Li2WO4-IV (C2/c): calculated and measured properties

Volume: calculated: r2SCAN+D3(BJ) 10.08 Å³/atom; DFT (PBE) 10.47 Å³/atom; DFT (PBEsol) 10.02 Å³/atom; the RPA on the volume (on r2SCAN's orbitals) 10.19 Å³/atom; SevenNet-0+D3(BJ) (machine-learned potential) 10.56 Å³/atom; hybrid DFT (HSE06) 10.36 Å³/atom; r2SCAN+rVV10 9.86 Å³/atom; DFT (r2SCAN) 10.27 Å³/atom | experiment: 10.36 Å³/atom (diffraction)